With r2SCAN, we obtain for Se$_4$SnZr [No. 82] a calculated smallest direct gap of 1.390 eV. Calculations on ordered Sn$_{0.5}$Si$_{0.5}$C [No. 186] with HSE06@PBE yield a calculated smallest direct gap of 3.207 eV. Calculations on ordered Ga$_{0.5}$Al$_{0.5}$N [No. 6] ((100) in-plane biaxial strain of -1.5%) with HSE06@PBE yield a calculated smallest direct gap of 3.827 eV. Calculations on Li2BiNbO6 [Amm2] (-3% uniaxial strain along [010]) with PBE yield a calculated smallest direct gap of 0.369 eV. With AM05, we obtain for ordered CdSn$_{0.5}$Si$_{0.5}$O$_3$ [No. 146] ((10-10) in-plane biaxial strain of -2.4%) a calculated smallest direct gap of 1.775 eV. Calculations on Li2TaNbO6 [R3] with PBE yield a calculated smallest direct gap of 3.547 eV. Calculations on Br$_4$SnSr [No. 129] with GW (G0W0 from PBE) yield a calculated smallest direct gap of 4.079 eV. Calculations on ordered Hf$_{0.5}$Ti$_{0.5}$O$_2$ [No. 115] (at p = 6 GPa) with TPSS yield a calculated smallest direct gap of 2.733 eV. With HSE06@PBE, we obtain for GeHfO$_6$Si [No. 3] a calculated smallest direct gap of 6.247 eV. Calculations on BrPSi [No. 46] (under uniaxial strain of +1% in the [001] direction) with HSE06@PBE yield a calculated smallest direct gap of 1.931 eV. Calculations on β-Li$_3$N ((10-10) in-plane biaxial strain of +2.25%) with HSE06@PBE yield a calculated smallest direct gap of 3.353 eV. As measured, MgNb2O6 (Pbcn) has an optical gap of 4.2 eV (single crystal, 15 K, optical absorption edge). With r2SCAN, we obtain for columbite-type MgNb$_2$O$_6$ a calculated smallest direct gap of 4.103 eV.